Task: estimate the DFT-LDA result for bismuth monotelluride (R3̄m, no. 166) (remark: doubtful: it includes the strain energy of another functional's geometry).
Answer: energy relative to the P-3m1 structure 99.70 meV/atom

Q: What does HSE06 hybrid DFT give for ceria (cerium dioxide) (Fm3̄m, no. 225) (+3% uniaxial strain along [111])?
A: The theoretical band gap is 3.4 eV.
In the lab, unstrained CeO2 (Fm-3m) shows a band gap of 3.2 eV (bulk).

Task: estimate the RPBE result for HfWO₅ (Pmn2₁, no. 31) (-2% biaxial strain in the (010) plane).
Answer: hole mass (harmonic mean over directions) 1.538 m_e

Q: What does DFT (PBE) give for InAl₂P₂As (Imm2, no. 44) (on the lattice of GaAl2P2As)?
A: The theoretical smallest direct gap is 1.160 eV.

Task: estimate the rSCAN result for Re₃FeSi₄ (R3, no. 146).
Answer: density of states within about 0.2 eV of the Fermi level 0.499 states/eV per atom

Task: estimate the DFT-LDA result for fluorite titania.
Answer: volume 9 Å³ per atom
Measurements on TiO2 (P42/mnm) find a volume of 10.41 Å³/atom (diffraction).

Task: estimate the r2SCAN meta-GGA result for Ba2BiSbO6 (Fm-3m) (-1.2% biaxial strain in the (001) plane).
Answer: density 7.502 g/cm³, mean distance to the nearest neighbour 2.214 Å, shortest distance from O to its first shell of neighbours 1.974 Å, longest distance from O to its first shell of neighbours 2.002 Å and strain normal to the (001) plane 0.679 %

Task: estimate the DFT (PBE) result for Nb₂CN (Pmm2, no. 25) (+1% biaxial strain in the (100) plane) (remark: without LO-TO splitting).
Answer: highest zone-center phonon 583 cm⁻¹